Computed values

| formula | space group | method | remark | calculated bandgap [eV] | experiment |
|---|---|---|---|---|---|
| MnP2O7 | P-1 | r2SCAN+U | - | 1.93 | - |
| Ca2BiI | R-3m | HSE06 with spin-orbit coupling | - | 1.05 | - |
| Sr2Sb2O7 | Fd-3m | HSEsol | - | 0.28 | Sr2Sb2O7 (Imma): band gap = 3.86 eV |
| O₇Pb₂Ru₂ pyrochlore | - | HSE06 | - | 0.00 | - |
| Bi₂CrO₁₄V₂W | P1̄ | HSE06 | - | 2.23 | - |
| AlMgSbTe | Pca2₁ | HSE06 | - | 2.44 | - |
| Er₂Se₄Zn | R3̄m | HSE06 | 4f levels left out | 1.99 | - |
| AuMg₂₃O₄₈ReW₇ | P1 | r2SCANh | - | 2.18 | - |
| B₂InO₆Tl | R3̄ | r2SCAN+rVV10 | - | 2.19 | - |
| CrSiO3 | Pnma | r2SCAN+U | - | 3.04 | - |
| KPb6TcS24 | Pm | HSE06 | - | 0.40 | - |
| Bi₂Ir₂PtTe₄ | P3̄m1 | r2SCAN+rVV10 | - | 0.00 | - |
| GaO₃Sb | Pnma | HSE06+D3 | - | 3.46 | - |
| GeInO₁₀TiTl₃ | P2₁/m | HSEsol | - | 2.01 | - |
| BiPaO4 | I41/amd | HSE06 | - | 3.45 | - |
| Br₆Cs₃Sc | R3̄c | HSE06 | - | 4.70 | - |
| Ge₂La₃Si | Cmcm | HSE06 | - | 0.00 | - |
| MgInF3 | Pm-3m | r2SCAN+rVV10 | - | 3.06 | - |
| A-type samarium(III) oxide | - | HSE06 | 4f levels left out | 5.42 | Sm2O3 (phase not stated): band gap = 5.0 eV |
| Be₂Pd₃Y | P6/mmm | r2SCAN | - | 0.00 | - |
| Mg3ZnTe4 | I-42m | HSE06 | - | 2.98 | - |
| Cs₁₆O₂₉W₇ | P1 | HSE06 | - | 3.18 | - |
| Fe₃Sc₂Si₅ | P4/mnc | r2SCAN | - | 0.00 | band gap = 0 eV (a metal, no gap) |
| CsIn₁₁Sc₁₂Se₃₆Ta₄ | C2/m | r2SCAN+rVV10 | - | 0.53 | - |
| YInO₃ (yttrium indium oxide) | Pnma | G0W0 with spin-orbit coupling | - | 4.73 | YInO3 (P63cm): band gap = 3.8 eV (powder, diffuse reflectance edge) |
| ordered K₂PdGe₀.₅Si₄.₅S₁₂ | P4/n | HSE06 | - | 2.72 | - |
| SSc₂Te₂ | R3̄m | HSE06 | - | 0.61 | - |
| In2V2O7 | Fd-3m | r2SCAN+U | - | 0.62 | - |
| Ca₇O₂₇Ta₈ | R3m | HSE06 | - | 3.08 | - |
| ordered CsGa₀.₅Al₀.₅Te₂ | C2 | HSE06 | - | 2.41 | - |
| Si(CN₂)₂ (silicon dicarbodiimide) | Pn3̄m | HSE06 | - | 5.57 | - |
| chalcopyrite As₂MgSn | - | HSE06+D3 | - | 1.47 | - |